crystal, symmetry, system, method, result, experimental value
Sn2GeSiO8, Cmmm, -0.5% (010) biaxial strain, DFT-PBEsol, lowest optical phonon frequency at Γ (imaginary shown as negative) 117.2 cm^-1; mean clamped-ion dielectric constant 4.297; long-wavelength index of refraction (isotropic average) 2.073, -
Ge5Si, P3m1, at 0.5 GPa, PET-OMat-S (machine-learned potential), lowest optical phonon frequency at Γ (imaginary shown as negative) 54.81 cm^-1, -
intermetallic Hf2Li, I4/mmm, using the Hf2Ag cell parameters, MACE-MPA-0 (machine-learned potential), lowest optical phonon frequency at Γ (imaginary shown as negative) 105.6 cm^-1, -
In4TeSe2S, P3m1, -, SevenNet-l3i5+D3(BJ) (machine-learned potential), lowest optical phonon frequency at Γ (imaginary shown as negative) 17.08 cm^-1, -
ZrNCl, R-3m, at a pressure of 1.5 GPa, PBE+D3(BJ), lowest optical phonon frequency at Γ (imaginary shown as negative) 127.5 cm^-1; mean clamped-ion dielectric constant 5.790; long-wavelength index of refraction (isotropic average) 2.406; birefringence n_∥ − n_⊥ relative to the optic axis -0.427, "ZrNCl (R-3m) at ambient pressure: electronic permittivity = 5 (in the basal plane, optical reflectivity)"
ScInBN3, P3m1, -, DFT-PBEsol, lowest optical phonon frequency at Γ (imaginary shown as negative) -528.2 cm^-1; mean clamped-ion dielectric constant 11.25; long-wavelength index of refraction (isotropic average) 3.354, -
platinum arsenide PtAs2, C2/c, -, PET-OMat-S (machine-learned potential), lowest optical phonon frequency at Γ (imaginary shown as negative) 64.73 cm^-1, -
TaSi4CGe4, Cm, -, PET-MAD-S 1.6 (machine-learned potential), lowest optical phonon frequency at Γ (imaginary shown as negative) 55.90 cm^-1, -
CuSbPCl, P3m1, -, MACE-MPA-0+D3(BJ) (machine-learned potential), lowest optical phonon frequency at Γ (imaginary shown as negative) 44.97 cm^-1, -
ordered In0.4Ga0.6Sb, C2, -, SevenNet-l3i5 (machine-learned potential), lowest optical phonon frequency at Γ (imaginary shown as negative) 48.38 cm^-1, -
dhcp Al, -, -, PET-OMAD-S (machine-learned potential), lowest optical phonon frequency at Γ (imaginary shown as negative) 98.45 cm^-1, -
In2GaAlS6, P-6m2, -, PET-OMAD-S (machine-learned potential), lowest optical phonon frequency at Γ (imaginary shown as negative) -130.7 cm^-1, -
alpha-quartz SiO2, -, "under biaxial strain of +2% in the (0001) plane, other dimensions fixed", non-SCC DFTB (tight binding), lowest optical phonon frequency at Γ (imaginary shown as negative) 96.89 cm^-1, -
CuPt-ordered InP0.5As0.5, -, under uniaxial strain of +1% in the [0001] direction, PET-MAD-S 1.6+D3(BJ) (machine-learned potential), lowest optical phonon frequency at Γ (imaginary shown as negative) 47.35 cm^-1, -
niobium selenide NbSe2, -, "two-dimensional crystal, ε_biax = +1.2% in plane", DFT-PBEsol, lowest optical phonon frequency at Γ (imaginary shown as negative) 121.2 cm^-1, -
zirconium niobium nitride ZrNbN2, P4/mmm, -, MACE-MPA-0 (machine-learned potential), lowest optical phonon frequency at Γ (imaginary shown as negative) -27.17 cm^-1, -
ZrSiC2, P3m1, -, DFT-PBEsol, lowest optical phonon frequency at Γ (imaginary shown as negative) 20.12 cm^-1, -
wurtzite AlAs, -, -3% (0001) biaxial strain, DFT (LDA), lowest optical phonon frequency at Γ (imaginary shown as negative) 64.20 cm^-1; mean clamped-ion dielectric constant 9.400, unstrained AlAs (F-43m): electronic permittivity = 8.16 (300 K)
LaCuOSe, P4/nmm, -1% biaxial strain in the (110) plane, DFT-PBEsol, lowest optical phonon frequency at Γ (imaginary shown as negative) 54.55 cm^-1; mean clamped-ion dielectric constant 8.313; long-wavelength index of refraction (isotropic average) 2.883, -
AgLaSeTe, P2_1/c, -, PBEsol+D3(BJ), lowest optical phonon frequency at Γ (imaginary shown as negative) 48.42 cm^-1, -
intermetallic Ir3Pb, Pm-3m, -, MACE-MPA-0 (machine-learned potential), lowest optical phonon frequency at Γ (imaginary shown as negative) 54.52 cm^-1, -
SiWO4, Cmmm, -, DFT (LDA), lowest optical phonon frequency at Γ (imaginary shown as negative) 131.7 cm^-1, -
intermetallic MoCo, P4/mmm, -, DFT-r2SCAN, lowest optical phonon frequency at Γ (imaginary shown as negative) 178.8 cm^-1, -
BiLiTeO6, Imma, -, PET-MAD-S 1.6+D3(BJ) (machine-learned potential), lowest optical phonon frequency at Γ (imaginary shown as negative) -218.4 cm^-1, -
niobium arsenide NbAs, I4_1md, +1% (001) biaxial strain, PET-OMAD-S (machine-learned potential), lowest optical phonon frequency at Γ (imaginary shown as negative) 138.2 cm^-1, -
lithium platinum palladium fluoride Li4PtPdF12, R-3m, -, PET-MAD-S 1.6 (machine-learned potential), lowest optical phonon frequency at Γ (imaginary shown as negative) -142.0 cm^-1, -
Li2TaSbO6, R-3, -, MACE-MPA-0 (machine-learned potential), lowest optical phonon frequency at Γ (imaginary shown as negative) -75.03 cm^-1, -
intermetallic Li3Ag, Fm-3m, -, DFT-PBEsol, lowest optical phonon frequency at Γ (imaginary shown as negative) 173.4 cm^-1, -
ordered W0.25Mo0.75S2, P-6m2, -2.4% (0001) biaxial strain, DFT (LDA), lowest optical phonon frequency at Γ (imaginary shown as negative) 27.89 cm^-1, -
intermetallic AgCu2Al, P3m1, -, EAM (force field), lowest optical phonon frequency at Γ (imaginary shown as negative) 23.15 cm^-1, -
ordered Sc0.75Al0.25N, Cmmm, under uniaxial strain of +2% in the [001] direction, DFT-PBEsol, lowest optical phonon frequency at Γ (imaginary shown as negative) 177.5 cm^-1, -
ordered In0.5Al0.5N, P3m1, "+3% strain along [0001], no Poisson relaxation", DFT-PBE, lowest optical phonon frequency at Γ (imaginary shown as negative) 143.9 cm^-1, -